DFT results

Experimentally, unstrained S (Fddd) has a highest zone-centre phonon of 477 cm⁻¹ (the highest of the modes with A_g symmetry, below 20 K, by vibrational spectroscopy).
Q: What does PBE+D3(BJ) give for sulfur (S) in #152 (+2.4% biaxial strain in the (11-20) plane, other dimensions held) (remark: without LO-TO splitting)?
A: The top zone-centre optical mode is 462 cm⁻¹.

Q: What does PBE+D3(BJ) give for Mo3ReS8 in Pmm2 (-3% uniaxial strain along [100])?
A: The longest Mo bond length in the first coordination shell is 2.451 angstrom and the strain averaged over the two transverse directions is 0.671 %.

In experiments on unstrained SiO2 (high quartz (hexagonal, called α in source), P6222), the density is 2.533 g/cm³ (high-temperature form). In experiments on unstrained SiO2 (high quartz, P6222), a = 4.999, c = 5.457 Å.
Task: estimate the DFT-PBE result for silica (SiO$_{2}$) in #180 (+1.6% biaxial strain in the (10-10) plane).
Answer: c lattice constant 5.677 angstrom, calculated density 2.335 g cm⁻³, mean distance to the closest neighbouring atom 1.629 angstrom, minimum first-shell coordination distance d$_{min}$ of Si 1.627 angstrom, longest Si bond length in the first coordination shell 1.634 angstrom and strain along the (10$\bar{1}$0) plane normal -1.631 %

Q: What does CHGNet 0.3.0 (machine-learned potential) give for InGa$_{2}$N$_{3}$ in #119 (-1% biaxial strain in the (001) plane)?
A: The strain energy per atom is 0.928 meV/atom and the average in-plane normal stress (+ tensile, − compressive) is -1.206 GPa.

Task: estimate the DFT (LDA) result for LaCu2Ge2 in I4/mmm.
Answer: mean atomic volume 17.1 Å3/atom

Task: estimate the DFT-PBEsol result for FeCo3Ni in Cm (-0.75% biaxial strain in the (001) plane).
Answer: lattice parameter a 8.074 angstrom, length of lattice vector b 2.435 angstrom, c lattice constant 6.049 angstrom, calculated density 9.252 g cm⁻³, mean distance to the closest neighbouring atom 2.428 angstrom and minimum first-shell coordination distance d$_{min}$ of Co 2.421 angstrom

Task: estimate the DFT (LDA) result for a sheet of MoSSe (remark: doubtful).
Answer: electron affinity (EA) 4.49 eV

Task: estimate the SevenNet-0 (machine-learned potential) result for Fe2MnNi3B6 in Amm2 (remark: without LO-TO splitting).
Answer: top zone-centre optical mode 744 cm⁻¹